DFT (LDA) run on Mo1 Si4 Ta2 Ti1 [#25], +1% uniaxial strain along [010] finished: atomic volume = 15 Å³/atom
DFT-PBEsol run on In1 Li2 S4 Sc1 [#17] finished: atomic volume = 22 Å³/atom
DFT-PBEsol run on Hf1 O8 Ti3 [#8], -1% biaxial strain in the (001) plane finished: atomic volume = 12 Å³/atom
PET-OMat-S (machine-learned potential) run on Pd1 Pt3 Si4 [#9] finished: atomic volume = 15 Å³/atom
PET-OMat-S (machine-learned potential) run on B2 O6 Sc1 V1 [#148] finished: atomic volume = 10 Å³/atom
rSCAN run on GaAlAs2 [P3m1] finished: atomic volume = 23 Å³/atom
DFT-r2SCAN run on In1 Ni2 Pd1 [#123], -1% biaxial strain in the (001) plane finished: atomic volume = 14 Å³/atom
DFT-PBEsol run on MgZr4N5 [Immm], -1.5% biaxial strain in the (001) plane finished: atomic volume = 11 Å³/atom
DFT-PBEsol run on Ge3 Lu1 [#63] finished: atomic volume = 19 Å³/atom
DFT-r2SCAN run on Ba1 Ga2 H10 Sr1 [#44] finished: atomic volume = 13 Å³/atom
DFT-r2SCAN run on B6 Mg1 Nb2 [#191] finished: atomic volume = 9 Å³/atom
PET-OMat-S+D3(BJ) (machine-learned potential) run on Ag3 P1 S4 [#31], -1.2% uniaxial strain along [010] finished: atomic volume = 21 Å³/atom; vs observed: unstrained Ag3 P1 S4 (Pmn21): volume = 21.32 Å³/atom (diffraction)